With r²SCAN, we obtain for rutile WO2 in P42/mnm an electronic DOS in a window of about ±0.4 eV centered on the Fermi energy of 0.270 states/eV per atom.
Calculations on ordered InP₀.₄Sb₀.₆ in #119 with TASK yield a calculated electronic band gap of 0.46 eV.
Calculations on AgMnInS₃ in #1 (+2% biaxial strain in the (001) plane) with PBEsol yield a magnetization M of 0.00 μB/atom.
With PBEsol, we obtain for lithium thioantimonate in #215 (+1% biaxial strain in the (001) plane) a cell volume per atom of 21.4 A^3/atom.
Calculations on silver aluminium telluride in #115 with r²SCAN (remark: without LO-TO splitting) yield a highest optical phonon frequency at Γ of 341 cm⁻¹.
Calculations on Mg₂HfO₄ in #12 (-2.25% biaxial strain in the (100) plane) with r2SCAN50 yield a calculated smallest direct gap of 8.904 eV.
With r²SCAN, we obtain for lead metatantalate in #12 a lowest ω_opt(Γ) (< 0 if imaginary) of 43.49 cm⁻¹, an orientationally averaged electronic relative permittivity ε_r,∞ of 4.446 and a directionally averaged long-wavelength refractive index of 2.109.
With r²SCAN, we obtain for KAsO3 in R-3 (remark: without LO-TO splitting) a highest optical phonon frequency at Γ of 743 cm⁻¹.
Calculations on Ga₃SbN₃As in #156 with MACE-MPA-0 (machine-learned potential) (remark: without LO-TO splitting) yield a highest optical phonon frequency at Γ of 619 cm⁻¹.
With PET-OMAD-S (machine-learned potential), we obtain for RuAl₂ in #139 (remark: without LO-TO splitting) a highest optical phonon frequency at Γ of 430 cm⁻¹.
With HSE06+BSE, we obtain for barium aluminum tantalate in #225 (+1.5% uniaxial strain along [001]) an E_b (lowest direct exciton) of 0.705 eV and a refractive index at λ = 589 nm from the Bethe–Salpeter equation of 2.246.
With PBEsol, we obtain for Al₃Ni₂ in #71 (-1% biaxial strain in the (100) plane) a lowest ω_opt(Γ) (< 0 if imaginary) of 95.88 cm⁻¹.
With PBEsol, we obtain for hexagonal iron germanide in #191 (+1.5% biaxial strain in the (10-10) plane) a cell volume per atom of 14.0 A^3/atom. Experiment gives unstrained FeGe (P213) a volume of 12.89 Å³/atom (diffraction).
With rev-vdW-DF2, we obtain for carbon in #227 (-1.2% uniaxial strain along [111]) a strain energy of 3.068 meV atom⁻¹ and a uniaxial stress (tension positive) of -14.49 GPa.
With HSE06, we obtain for Sc₃Pt₂Al in #71 (-3% biaxial strain in the (001) plane, other dimensions held) a calculated electronic band gap of 0.00 eV.
With PBEsol, we obtain for Y₂ZnAl in #44 a formation energy from the elements of -0.34 eV per atom.
Calculations on MgSiPSb in Cc with r²SCAN (remark: doubtful) yield a hole effective mass m_h* harmonically averaged over directions of 0.289 m₀.
Calculations on zinc orthostannate in #65 with HSE06 (remark: without LO-TO splitting) yield a highest optical phonon frequency at Γ of 676 cm⁻¹. Experiment gives Zn2SnO4 (inverse spinel, Fd-3m) a highest zone-centre phonon of 667 cm⁻¹ (ceramic, 300 K, Raman spectroscopy).
Calculations on LuSeO₃F in #11 with SevenNet-l3i5 (machine-learned potential) yield a formation energy from the elements of -2.45 eV per atom.
Calculations on Pb3Ge5 in Amm2 with PET-OMat-S (machine-learned potential) (remark: doubtful: it relaxed to a cell whose proportions differ from the given one's by over 8%; without LO-TO splitting) yield a highest optical phonon frequency at Γ of 238 cm⁻¹.
With PBEsol, we obtain for KRb₃Sr₄Bi₃As in #107 a calculated electronic band gap of 0.69 eV.
With mBJ, we obtain for ordered Mg₀.₅Hg₀.₅O in #59 a calculated electronic band gap of 0.42 eV.
Calculations on LaPdGa₂Si in #107 with LDA yield an electronic DOS in a window of about ±0.2 eV centered on the Fermi energy of 0.315 states/eV per atom.
Calculations on GeSc₂Te₄ in #166 with r2SCAN+rVV10 yield a cell volume per atom of 29.1 A^3/atom.
Calculations on Y₃Rh₂Ag in #123 (+1.5% biaxial strain in the (001) plane) with WC (remark: doubtful) yield an electronic DOS in a window of about ±0.2 eV centered on the Fermi energy of 0.715 states/eV per atom and a strain energy of 2.420 meV atom⁻¹.
With RPA@r2SCAN, we obtain for half-Heusler HfCoBi in #216 a formation energy from the elements of -0.38 eV per atom.
With HSE06, we obtain for SnGe₅Se₅Te in #156 (at 1 GPa) a calculated smallest direct gap of 0.622 eV.
With HSE06+BSE, we obtain for KNa₂CuO₂ in #139 an E_b (lowest direct exciton) of 1.810 eV and a lowest dipole-allowed exciton energy of 2.881 eV.
With PBEsol, we obtain for Sc₂Rh₂Zn in #71 a formation energy from the elements of -0.75 eV per atom.
Calculations on Ga₂PN in #123 with HSE06 yield an electronic DOS in a window of about ±0.4 eV centered on the Fermi energy of 0.299 states/eV per atom.
Calculations on BaCdSe₂O₆ in #148 (on the lattice of BaSrSe2O6) with PBEsol yield a lowest ω_opt(Γ) (< 0 if imaginary) of 41.02 cm⁻¹.
With LAK, we obtain for BaAuCuGe2 in I-4m2 a cell volume per atom of 22.7 A^3/atom.